Calculated properties

Formula & Symmetry & System & Functional & Remark & Result & measured \\
\hline
NiMg5B2 & I4/mcm, #140 & no spin & r2SCAN & - & volume per atom 15 Å³/atom & - \\
SbF3 & Pnma, #62 & - & HSE06+D3 & - & volume per atom 16 Å³/atom & SbF3 (Ama2): volume = 16.76 Å³/atom (diffraction) \\
Na3NO4 & Cm, #8 & - & r2SCAN, of the electrons alone & - & refr. index 1.540; n_max − n_min 0.013 & - \\
YOBr & R-3m, #166 & - & r2SCAN+rVV10 & - & calculated density 4.93 g cm⁻³; energy relative to competing phases 20 meV per atom; cohesive energy per atom 6.14 eV/atom & - \\
Ag4SrSb2 & R-3m, #166 & - & r2SCAN & - & calculated density 7.69 g cm⁻³; DOS at the Fermi level 0.12 per eV per atom & - \\
Cs2GeTe2S & C2/m, #12 & - & r2SCAN+rVV10 & - & net magnetic moment μ 0.0 μ_B/atom & - \\
ZrSiTe & P4/nmm & - & PBEsol & - & net magnetic moment μ 0.0 μ_B/atom & - \\
Ru2BaP2 & I4/mmm, #139 & - & r2SCAN & - & volume per atom 20 Å³/atom & - \\
TlB2N2 & Pmc21 & - & r2SCAN+rVV10, for the best-conducting or the mean polarisation & - & lowest plasmon energy for the most conductive or the average polarisation 3.41 eV & - \\
PtMnLa2O6 & R-3, #148 & - & r2SCAN & - & DOS effective mass of electrons m_de 3.70 m₀; smallest principal value of the conduction-band effective mass tensor 1.53 m₀; maximum directional electron effective mass 1.61 m₀; CB to CB+1 separation ΔE at the CBM k-point 0.61 eV; DOS effective mass m_d* for holes 5.03 m₀; effective hole mass m_h* along the direction of smallest mass 2.83 m₀ & - \\
Zn2TeO3Cl2 & Pccn, #56 & - & HSE06 & - & calculated energy band gap 5.0 eV & - \\
HfOF2 & P4/mmm, #123 & - & r2SCAN & - & calculated density 5.69 g cm⁻³; energy relative to competing phases 163 meV per atom; cohesive energy per atom 6.55 eV/atom & - \\
antiperovskite AlSc3N & - & - & PBEsol, quasi-harmonic to first order & - & mean linear thermal expansivity at room temperature calculated with the PBEsol functional 8.0 10⁻⁶/K; average linear thermal expansion coefficient from 300 to 1000 K calculated with PBEsol 9.2 10⁻⁶/K; mode-averaged Grüneisen parameter at room temperature calculated with the PBEsol functional 1.28; (∂P/∂T)_V at room temperature from PBEsol 2.73 MPa/K & - \\
CaGeN2 & I-42d & - & r2SCAN & - & volume per atom 13 Å³/atom & - \\
TlSbS2 & P21, #4 & - & r2SCAN & - & calculated density 5.42 g cm⁻³; energy relative to competing phases 35 meV per atom; cohesive energy per atom 3.02 eV/atom & TlSbS2 (weissbergite, P-1): density = 5.79 g/cm³ \\
Hf3Te2 & I4/mmm, #139 & - & r2SCAN & - & r2SCAN electron-phonon resistivity at room temperature in the lowest-resistivity direction 42.70 uOhm cm & - \\
AgI & Cm, #8 & - & HSE06 & - & calculated energy band gap 2.3 eV & AgI (phase not stated): band gap = 2.8 eV (direct) \\
AgZnGaS3 & Cm & - & r2SCAN with independent particles and r2SCAN's gap, where absorption reaches 1 per μm & by direct transitions alone, 0.51 eV above the indirect gap & optical absorption edge taken at α = 1 μm⁻¹ 1.76 eV & - \\
BiGeSBr3 & P3m1, #156 & - & r2SCAN+D4 & - & volume per atom 30 Å³/atom & - \\
Nb3AsTe3 & P63/m, #176 & - & r2SCAN, harmonic & - & high-to-low edge ratio of the lowest-lying vibrational band gap at the r2SCAN level (1 if no gap opens) 1.03; highest phonon frequency calculated with r2SCAN 261 cm^-1; lowest Γ-point optical phonon frequency (r2SCAN, negative if imaginary) 56 cm^-1; average vibrational frequency of Te (r2SCAN) 128 cm^-1; r2SCAN rms vibrational amplitude of Te per Cartesian direction at 298 K 0.077 Å; r2SCAN rms vibrational amplitude of Te per Cartesian direction at 0 K 0.0349 Å & - \\
Cs2CN4 & Pnma, #62 & - & G0W0 with the Bethe-Salpeter equation (from r2SCAN) & - & calculated optical gap E_opt from G_0W_0 plus the Bethe-Salpeter equation 4.79 eV; lowest zero-momentum exciton energy E_X (G0W0/BSE) 4.79 eV; calculated binding energy of the exciton associated with the optical gap 2.89 eV & - \\
MgTaC2O5 & C2/m & - & r2SCAN+rVV10 & - & volume per atom 13 Å³/atom & - \\
GaPt2Sc & P63/mmc, #194 & - & r2SCAN & - & calculated density 12.29 g cm⁻³; energy relative to competing phases 7 meV per atom; cohesive energy per atom 5.66 eV/atom; DOS at the Fermi level 0.59 per eV per atom & - \\
CuY2KS4 & Cmcm, #63 & - & r2SCAN & - & enthalpy of formation -1.9 eV/atom & - \\
NbPtP & P-6m2 & - & PBE & - & enthalpy of formation -0.6 eV/atom & - \\
SbAsP & P-3m1 & - & r2SCAN & - & enthalpy of formation 0.1 eV/atom & - \\
MgGa2S4 & I-4 & - & r2SCAN & - & volume per atom 22 Å³/atom & MgGa2S4 (C2/c): volume = 20.81 Å³/atom (diffraction) \\
CdHgPtCs2 & Immm, #71 & - & PET-OMat, harmonic, on a structure that the potential relaxed and DFT didn't & - & wavenumber of the lowest-lying q = 0 optical phonon computed with an ML potential (negative for an unstable mode) 8 cm^-1; ML-potential frequency of the top Gamma-point phonon excluding the LO shift 162 cm^-1; phonon ω_min over cell-doubling q (ML potential, < 0 if imaginary) -18 cm^-1; frequency of the most unstable phonon mode with a machine-learned interatomic potential (negative, or 0 if all modes are stable) -18 cm^-1; MLIP maximum phonon frequency 162 cm^-1 & - \\
HfK2B6O12 & R-3, #148 & - & r2SCAN & - & calculated density 3.36 g cm⁻³; cohesive energy per atom 6.53 eV/atom & - \\
B2F9P & P3m1, #156 & - & r2SCAN+rVV10 & - & calculated density 1.86 g cm⁻³; energy relative to competing phases 56 meV per atom; cohesive energy per atom 4.81 eV/atom & - \\
Be2HfH2 & P6/mmm, #191 & - & rev-vdW-DF2 & - & calculated density 8.21 g cm⁻³; energy relative to competing phases 92 meV per atom; DOS at the Fermi level 0.06 per eV per atom & - \\
Th3GeC2 & P63/mmc, #194 & - & PBEsol & - & net magnetic moment μ 0.0 μ_B/atom & - \\